First-principles data

We ran PBEsol on Sc₄O₂SbTe (space group P6̄m2) and found that its compression modulus is 112 GPa.

When FrMnBr₂Cl (space group Cmcm) is calculated with HSE06 (remark: not the ground state), the calculated band gap is 4.02 eV.

When InCu (space group Cmcm) is calculated with TPSS, the calculated band gap is 0.00 eV.

In the lab, InSe (R3m) shows a band gap of 1.32 eV (rhombohedral, indirect). We ran HSE06+D3(BJ) on γ-indium(II) selenide (space group R3m) and found that its calculated band gap is 1.15 eV.

When NiCuIn (space group F4̄3m) (cell parameters taken from NiAuIn) is calculated with MS2, the density of states within about 0.2 eV of the Fermi energy is 0.563 states/eV per atom, the mean carrier speed at the Fermi energy is 6.776 10⁵ m/s and the maximum local spin moment is 0.000 μ_B.

When Ga₂Al₂N₃P (space group P3m1) (+1.6% biaxial strain parallel to (0001), zero out-of-plane strain) is calculated with vdW-DF2, the density of states within about 0.2 eV of the Fermi energy is 0.052 states/eV per atom, the E_strain is 6.243 meV/atom and the average in-plane stress (tensile positive) is 4.484 GPa.

In experiments on unstrained La2O3 (P-3m1), the highest zone-centre phonon is 408 cm⁻¹ (single crystal, Raman spectroscopy). When hexagonal La2O3 (space group P-3m1) (+1.6% biaxial strain in the (10-10) plane) is calculated with PBEsol (remark: without LO-TO splitting), the ω_max(Γ) is 435 1/cm.

We ran PET-OMat-S (machine-learned potential) on IrPtGeSi (space group Pmn21) and found that its E_f is -0.56 eV atom⁻¹.

In experiments on unstrained KTaO3 (Pm-3m), the smallest direct gap is 4.35 eV (single crystal, spectroscopic ellipsometry). When cubic potassium tantalum oxide ([001]–[110] shear strain: +2.4%) is calculated with PBEsol, the calculated lowest direct bandgap is 2.657 eV.

When HfSnSe₂Te₂ (space group C2/m) (+2% biaxial strain parallel to (100), zero out-of-plane strain) is calculated with LDA, the calculated band gap is 0.00 eV.

We ran LDA on vanadium metal (space group P6/mmm) (remark: without LO-TO splitting) and found that its ω_max(Γ) is 276 1/cm.

Experiment gives unstrained SiO2 (P42/mnm) an optical gap of 8.75 eV (single crystal, 290 K, optical absorption threshold). When moganite (silicon dioxide) (biaxially strained by +0.5% in the (010) plane) is calculated with HSE06, the calculated lowest direct bandgap is 7.928 eV.

We ran PBEsol on Sc₃Ru₂Au (space group P4/mmm) (remark: doubtful) and found that its ρ(300 K) is 8.7 μΩ·cm.

When BaSrAgBi (space group F4̄3m) (4 GPa) is calculated with r2SCAN, the lowest ω_opt(Γ) (< 0 if imaginary) is 63.78 1/cm.

We ran HSE06 on SrGeSb2O8 (space group C2/m) and found that its E_f is -1.60 eV atom⁻¹.

We ran r2SCAN+rVV10+SOC on CaPdGa₆ (space group P4/mmm) (cell parameters taken from CaPdAl₆) and found that its density of states within about 0.2 eV of the Fermi energy is 0.277 states/eV per atom.